DFT results

crystal; space group; system; theory; remark; result; measured
Mg3Ru; P63/mmc; -; PBEsol; -; theoretical energy gap 0.0 eV; -
chalcopyrite silver aluminum ditelluride; -; +1.6% uniaxial strain along [110]; r2SCAN+SOC; -; volume per atom 31 Å³ per atom; unstrained AgAlTe2 (I-42d): volume = 29.31 Å³/atom (diffraction)
rubidium iodate; R3m; -; LDA; -; lowest zone-center optical phonon frequency (negative if imaginary) 96.89 cm-1; -
ordered AlAs0.5Sb0.5; P3m1; -; PET-OMAD-S (machine-learned potential); without LO-TO splitting; highest optical phonon frequency at Γ 344 cm-1; -
Ag3SO4F; P-43m; -; PBEsol+D3; -; orientationally averaged effective hole mass (harmonic average) 1.346 m_0; -
Ba2ZrTiN4; P4mm; -; MACE-MPA-0 (machine-learned potential); without LO-TO splitting; highest optical phonon frequency at Γ 722 cm-1; -
CdHgZn2Se4; P3m1; +6.75% shear strain between [11-20] and [1-100]; r2SCAN; -; "elastic strain energy 6.697 meV per atom; shear stress 1.228 GPa"; -
Mg3BeSe2Te2; R3m; -; PET-OMat-S+D3(BJ) (machine-learned potential); without LO-TO splitting; highest optical phonon frequency at Γ 472 cm-1; -
SiSSe; Ima2; at 8 GPa; LDA; -; lowest zone-center optical phonon frequency (negative if imaginary) 111.3 cm-1; -
InAl5N4P2; R3; -; HSE06; doubtful: it includes the strain energy of another functional's geometry; ΔEf -0.8 eV per atom; -
BaNbSbO6; Cm; -; HISS; -; compression modulus 93 GPa; -
TiNbC; Cm; -; mBEEF; -; ΔEf -0.6 eV per atom; -